Computed values

| Compound | Space group | System | Functional | Result | observed |
|---|---|---|---|---|---|
| tetragonal RbCr₄O₈ | I4/m | - | r2SCAN+U | energy of formation -2.18 eV/atom | - |
| orthorhombic PbLu₂S₄ | Pnma | - | r2SCAN meta-GGA | density 6.91 g/cm³; energy above competing phases -10 meV/atom; cohesive energy 5.19 eV/atom | PbLu2S4 (phase not stated): density = 6.964 g/cm³ (orthorhombic, X-ray density) |
| rhombohedral Cu₃VTe₃Se | R3m | - | r2SCAN meta-GGA | shear modulus 22 GPa; Young's modulus 54 GPa | - |
| hexagonal BaIn₂P₂ | P6₃/mmc | - | DD-RSH-CAM with spin-orbit coupling | theoretical band gap 0.76 eV | - |
| tetragonal Hg₂Cd₂ZnTe₅ | I-4m2 | - | r2SCAN+rVV10 | bulk modulus 45 GPa | - |
| monoclinic Li₄Ni₃Sn₃Nb₂O₁₆ | Cm | - | r2SCAN+U | bulk modulus 135 GPa | - |
| monoclinic NaBaBO₃ | C2/m | - | r2SCAN meta-GGA | volume 13.5 Å³/atom | volume = 13.52 Å³/atom (296 K, diffraction) |
| tetragonal Mg₆ZnMnO₈ | P4/mmm | (112)-oriented surface | r2SCAN+U | surface energy 2.53 J/m2 | - |
| trigonal Ge₂Te₃ | P-31m | - | r2SCAN+rVV10 | density 5.95 g/cm³; energy above competing phases 19 meV/atom; cohesive energy 3.16 eV/atom; states at Fermi level 0.39 per eV per atom | - |
| cubic AgBC₄N₄ (silver tetracyanoborate) | P-43m | - | HSE06 hybrid DFT | theoretical band gap 6.12 eV | - |
| Ba2CaO3 | Fddd | - | r2SCAN meta-GGA | bulk modulus 81 GPa | - |
| YSc2N3 | P-3m1 | - | r2SCAN+rVV10 | shear modulus 150 GPa; Young's modulus 360 GPa | - |
| MgTeO4 | P21/c | - | HSE06 hybrid DFT | theoretical least direct gap 3.30 eV; theoretical band gap with spin-orbit coupling 3.31 eV | - |
| orthorhombic SrZrO₃ (strontium zirconate) | Pnma | - | HSE06 hybrid DFT | theoretical least direct gap 5.36 eV; density 5.46 g/cm³; energy above competing phases -35 meV/atom | density = 5.45 g/cm³ |
| alpha-tin monosulfide | - | - | r2SCAN+rVV10 | energy of formation -0.52 eV/atom | formation enthalpy = -100 kJ/mol (298 K) |
| Ag2MgSiS4 | I-42m | - | HSE06 hybrid DFT | theoretical band gap 2.67 eV | - |